Computed values

[SCAN] SnEuN2 (space group P3m1): volume = 18 Å³ per atom
[PET-MAD-S 1.6+D3(BJ) (machine-learned potential)] BiSb3Se2Te4 (space group Cm): volume = 31 Å³ per atom
[PW91] rutile-type MnF2, +1.2% biaxial strain in the (001) plane (remark: not the ground state; without LO-TO splitting): highest zone-center phonon = 460 cm⁻¹; vs observed: unstrained MnF2 (P42/mnm): highest zone-centre phonon 476 cm⁻¹ (polarized Raman scattering at room temperature)
[GGA-PBE] In8SeSTe6 (space group Cmm2), at 4.5 GPa: computed band gap = 0.0 eV
[DFT-LDA] InCd3 (space group R-3m): density of states within about 0.2 eV of the Fermi level = 0.373 states/eV per atom, mean Fermi velocity = 10.01 10⁵ m/s
[GGA-PBE] rock-salt ScSe: density = 4.997 g/cm³, mean distance to the nearest neighbour = 2.741 Å, lattice constant a = 5.482 Å, mean distance from the Se site to its 6 nearest neighbours = 2.741 Å; vs observed: a = 5.398 Å (NaCl type, 298 K)
[GGA-PBEsol] Al2In3ScN6 (space group Cm): electron effective mass = 0.20 electron masses
[MACE-MPA-0 (machine-learned potential)] Ta5ZrC6 (space group C2/m): formation energy = -0.7 eV per atom
[GGA-PBEsol] Sc2ZnPb (space group P4/mmm): lattice constant a = 3.471 Å, lattice constant c = 6.837 Å, density = 7.306 g/cm³, mean distance to the nearest neighbour = 2.950 Å, shortest distance from Zn to its first shell of neighbours = 2.905 Å, longest distance from Zn to its first shell of neighbours = 2.905 Å
[GGA-PBE] SnGeSi2O8 (space group Imm2), at 10 GPa: computed smallest direct gap = 3.036 eV
[optB88-vdW] PbSiP2 (space group P3m1), -1% biaxial strain in the (0001) plane (remark: doubtful: the gap is so narrow that the bands may be crossed or inverted): computed band gap = 0.0 eV
[GW (G0W0 from PBE)] InGa3Te2Se2 (space group P3m1) (remark: doubtful: the step to a band edge, which was taken from another method's bands, may not hold here): computed band gap = 0.0 eV
[GGA-PBE] NaTlCl2 (space group R-3m): lowest optical phonon at the zone centre (negative if imaginary) = 52.55 cm⁻¹
[PBE+D3(BJ)] 1T-VS2, on the lattice of VSe2: density of states within about 0.2 eV of the Fermi level = 0.499 states/eV per atom, mean Fermi velocity = 2.556 10⁵ m/s, spin polarisation near the Fermi level = 8.46 %, largest spin moment on one atom = 0.781 μB, Drude plasma energy (mean over directions) = 2.321 eV, Drude plasma energy (in the basal plane) = 2.768 eV
[optB88-vdW] AuGaTe2 (space group P-3m1): volume = 27 Å³ per atom
[TASK] MnRbSb (space group P4/nmm): magnetic moment = 0.0 μB per atom